orthorhombic Ta₂O₅ in #59
functional: DFT-HSE06
calculated smallest direct band-gap energy E_g,dir: 4.58 eV
density: 7.61 g cm⁻³
energy above the convex hull of competing phases: -114 meV/atom
observed: Ta2O5 (Amm2): band gap 4.0 eV (powder, diffuse reflectance); Ta2O5 (phase not stated): density 7.8 g/cm³

cubic GdYAl₄ in #216, (211) surface
functional: DFT-r2SCAN
surface energy: 1.40 J/m²

LaTaN3 in P21/c, (012) surface
functional: DFT-r2SCAN
surface energy: 1.30 J/m²

monoclinic Na₂Ge₃P₃ in #12
functional: DFT-r2SCAN
average volume per atom: 22.5 Å3/atom

orthorhombic Lu₃B₅O₁₂ in #53
functional: DFT-r2SCAN
position of the hole polaron level relative to the valence band edge: 2.14 eV
E_ST (hole): 0.96 eV
depth of the small hole polaron state localised on oxygen: 2.14 eV

orthorhombic Ag₇PbCr₈Hf₈S₃₂ in #42, (110) surface
functional: DFT-r2SCAN
workfunction: 4.68 eV

B20 RhGe in P213
functional: DFT-r2SCAN
bulk modulus B: 96 GPa

hexagonal ErPtAs in #194
functional: DFT-r2SCAN
E_f: -1.37 eV/atom

rhombohedral NdAlO₃
functional: DFT-r2SCAN
bulk modulus B: 207 GPa

rhombohedral LiCr(CO₃)₂ in #148
functional: r²SCANh
remark: the magnetic order is undecided
largest atomic magnetic moment: 2.47 μ_B
μ_0M_s: 0.39 T
energy of the lowest non-ferromagnetic order relative to the ferromagnetic state: 0.0 meV per magnetic atom

rhombohedral IrPt in #166
functional: DFT-r2SCAN
density: 21.80 g cm⁻³
energy above the convex hull of competing phases: 25 meV/atom
energy of cohesion: 6.38 eV/atom
total density of states (TDOS) at E_F: 1.24 per eV per atom

tetragonal Ca₅Cu₂N₄ in #130
functional: DFT-r2SCAN
average volume per atom: 17.8 Å3/atom

cubic Mg₃ZnS₄ in #215, (211) surface
functional: r²SCAN+rVV10
surface energy: 1.01 J/m²

MnI2 in P-3m1
functional: optB86b-vdW
sliding barrier ΔE_slide: 1.23 meV/Å^2
barrier height for layer gliding (at the higher-barrier gap where there are two): 1.23 meV/Å^2

chalcopyrite ZnSiAs₂, (110) surface
functional: the study of adsorption in HSE06 (starting from r²SCAN's structures)
ΔE_H* (HSE06): -0.11 eV

monoclinic BaIrO₃ in #15
functional: r²SCAN+rVV10
remark: the magnetic order is undecided
largest atomic magnetic moment: 0.63 μ_B
μ_0M_s: 0.17 T
abs((N_↑ − N_↓)/(N_↑ + N_↓)) at E_F: 74 %
energy of the lowest non-ferromagnetic order relative to the ferromagnetic state: 3 meV per magnetic atom
observed: BaIrO3 (9-layer polytype, C2/m): saturation moment per atom 0.006 μB (5 K, magnetisation)